crystal	symmetry	case	functional	remark	calculated bandgap [eV]	observed
monoclinic BiO2	C2/c	uniaxial [100] strain of -1.6%	r2SCAN+rVV10	-	1.63	unstrained BiO2 (C2/c): optical gap 2.0 eV (at an unstated temperature)
hexagonal Zn2InN	P6_3/mmc	-	DFT-PBEsol	-	0.00	-
wurtzite CdSe	P63mc	-1.5% uniaxial strain along [11-20]	DFT-HSE06	-	1.51	unstrained CdSe (α, P63mc): band gap 1.74 eV (298 K)
monoclinic MgSnN2	Cm	same cell size and shape as MgGeN2	DFT-HSE06	-	2.31	unstrained MgSnN2 (alloy, Fm-3m): band gap 2.3 eV
1T-TiS2	-	+3.38% [11-20]/[1-100] shear strain	HSE06+D3(BJ)	doubtful	0.22	unstrained TiS2 (P-3m1): band gap 0.2 eV (approximate, degenerate semiconductor)
monoclinic K2Na2PbO4	C2/m	-	DFT-HSE06	-	2.30	-
triclinic In2AlGaS4	P1	same cell size and shape as In2AlGaSe4	DFT-HSE06	-	1.93	-
Ti2Sn3S10	P-3m1	on the lattice of Hf2Sn3S10	vdW-DF3-opt1	-	0.43	-
YRu2GeSi	I4mm	+3% biaxial strain in the (001) plane	optB86b-vdW	-	0.00	-
cubic Ni2AuSn	Fm-3m	-	r2SCAN+SOC	-	0.00	-
trigonal TiSnPtS6	P3m1	same cell size and shape as HfSnPtS6	HSE06+D3(BJ)	-	0.89	-
tetragonal ZrO2	P4_2/nmc	+1% isotropic strain within the (100) plane	GW (G0W0 from PBEsol)	-	5.68	unstrained ZrO2 (tetragonal, P42/nmc): band gap 5.8 eV
orthorhombic SnSi5	Imm2	uniaxial [001] strain of -3%	DFT-HSE06	-	0.67	-
VTe4	P4/mcc	-	DFT-HSE06	-	0.00	-
IrSF	P3m1	-	HSE06+D3	-	2.48	-
trigonal BaSi2	-	+0.75% isotropic strain within the (10-10) plane	DFT-HSE06	-	0.00	unstrained BaSi2 (phase not stated): band gap 1.3 eV (indirect, approximate)
monoclinic Mg3ZnSi2O8	Cm	uniaxial [001] strain of +1%	DFT-PBEsol	-	3.57	-
tetragonal Zr5Co	P4/mmm	+1.5% [100]/[001] shear strain	DFT-r2SCAN	-	0.00	-
Zn4SSe2Te	P-4m2	-	DFT-HSE06	-	2.16	-
orthorhombic Zr4RuCu	Cmmm	-1% isotropic strain within the (100) plane	DFT-HSE06	-	0.00	-
orthorhombic Ca2Au	Cmce	+1% [100] uniaxial strain, lateral dimensions fixed	DFT-HSE06	-	0.00	-
tetragonal Sn3Ge2Pb	I-4m2	-	HISS	-	0.00	-
rhombohedral Mg3ZnGe2O8	R-3m	same cell size and shape as Mg3ZnSi2O8	DFT-PBEsol	-	2.72	-
monoclinic Ge5Si3	Cm	-	LDA (VWN)	-	0.41	-
orthorhombic ScMoN3	Ama2	+4.5% isotropic strain within the (100) plane	DFT-r2SCAN	-	1.27	-
NbBSe	R-3m	+1.5% uniaxial strain along [1-100]	r2SCAN+D3(BJ)	-	0.00	-
tetragonal CaCdF4	P4/mmm	-	DD-RSH-CAM	-	9.82	-
tetragonal HfNi4	I4/m	same cell size and shape as TaNi4	DFT-HSE06	-	0.00	-
tetragonal Cs2BaPtO4	I-4m2	-	DFT-r2SCAN	-	0.00	-
orthorhombic Hg4SSe3	Pmmm	-	DFT (LDA)	-	0.00	-
HfNiPtPd	Pmmm	-	DFT-HSE06	-	0.00	-
tetragonal MgZnGa6	P4/mmm	-	DFT-r2SCAN	-	0.00	-